AsSe2 (C2/m)
functional: ωB97X
theoretical VBM–CBM gap: 5.2 eV

InSH (#6), +2% uniaxial strain along [001], other dimensions held
functional: r2SCAN+D3(BJ)
theoretical VBM–CBM gap: 2.0 eV

V6Ni3Pt (Amm2), at 12 GPa
functional: DFT-PBEsol
theoretical VBM–CBM gap: 0.0 eV

Be2Zn3Se3Te2 (R3m)
functional: evGW@r2SCAN
theoretical VBM–CBM gap: 2.5 eV

Ti-Pd compound TiPd$_2$ (#139)
functional: HSE12s
theoretical VBM–CBM gap: 0.0 eV

barium calcium gold arsenide BaCaAu$_2$As$_2$ (#164)
functional: DFT-HSE06
theoretical VBM–CBM gap: 0.0 eV

double perovskite Ba2ScTaO6 (Fm-3m)
functional: TM
theoretical VBM–CBM gap: 3.2 eV
observed: band gap 4.66 eV (powder, diffuse reflectance)

ordered inverse spinel Zn$_2$TiO$_4$
functional: DFT-r2SCAN
theoretical VBM–CBM gap: 2.8 eV
observed: Zn2TiO4 (cubic inverse spinel, Fd-3m): optical gap 3.56 eV (direct Tauc plot, phase assigned within multiphase powder, diffuse reflectance Tauc plot)

Rn (P63/mmc)
functional: r2SCAN+rVV10
theoretical VBM–CBM gap: 5.4 eV

U-Mn-Sn compound UMn$_2$Sn$_2$ (#139)
functional: DFT-r2SCAN
remark: not the ground state
theoretical VBM–CBM gap: 0.0 eV

lanthanum nickel platinum oxide La$_2$NiPtO$_6$ (#12), spins up-up-down
functional: DFT-PBEsol
theoretical VBM–CBM gap: 0.6 eV

niobium vanadium boride NbV$_7$B$_8$ (#5), +1% biaxial strain in the (001) plane
functional: DFT-r2SCAN
theoretical VBM–CBM gap: 0.0 eV

titanium cobalt iridium silicide TiCo$_2$IrSi$_5$ (#156), -1% biaxial strain in the (0001) plane
functional: DFT-HSE06
theoretical VBM–CBM gap: 0.0 eV

zirconium titanium niobium antimonide ZrTiNbSb (#139)
functional: PBEsol+SOC
theoretical VBM–CBM gap: 0.0 eV

LuAuSi (P-6m2), +1.5% uniaxial strain along [0001]
functional: DFT-HSE06
theoretical VBM–CBM gap: 0.0 eV

Sc3In3TiSe8 (R-3m)
functional: DFT-HSE06
theoretical VBM–CBM gap: 0.0 eV

SnGe$_{12}$Si (#160), at 4 GPa
functional: DFT-PBEsol
theoretical VBM–CBM gap: 0.0 eV

V-Cr-Ru compound V$_2$CrRu$_9$ (#123)
functional: DFT-HSE06
theoretical VBM–CBM gap: 0.0 eV

La4Au3Ge (Pmm2)
functional: WC
theoretical VBM–CBM gap: 0.0 eV

niobium carbide Nb$_3$C$_4$ (#71)
functional: DFT-PBEsol
theoretical VBM–CBM gap: 0.0 eV

Pb2MgNSb (P4/mmm)
functional: DFT-PBEsol
theoretical VBM–CBM gap: 0.0 eV

Mg$_2$Sn$_5$S$_5$Se$_2$ (#160)
functional: DFT-r2SCAN
theoretical VBM–CBM gap: 0.0 eV

cubic GeTe (#225), at 4 GPa
functional: DFT-PBEsol
theoretical VBM–CBM gap: 0.0 eV
observed: GeTe (distorted rock salt, R3m) at ambient pressure: band gap 0.6 eV

Na2CrO4 (R-3), +1% biaxial strain in the (0001) plane
functional: DFT-r2SCAN
theoretical VBM–CBM gap: 3.3 eV